According to PBE+D3(BJ), a sheet of 1T-TiTe2 [P-3m1] (3 layers) has a work function φ of 4.83 eV. Experiment gives TiTe2 (1T-CdI2 type, P-3m1) a work function of 5.5 eV ((001) face, very-low-energy electron diffraction).

At the PET-OMat-S (machine-learned potential) level, Ru3Ti2Al [P-3m1] shows a volume per atom of 14.2 A^3/atom.

At the PBE level, the (11-20) surface of Y3AlN4 [R-3m] (5.0 Å film) (remark: doubtful: it includes the strain energy of another functional's geometry) shows a specific surface energy of 2.16 J/m^2.

According to PBEsol, Al3Ga5Te2Se2S4 [P1] has an average distance between Ga and its 4 nearest neighbours of 2.476 angstrom.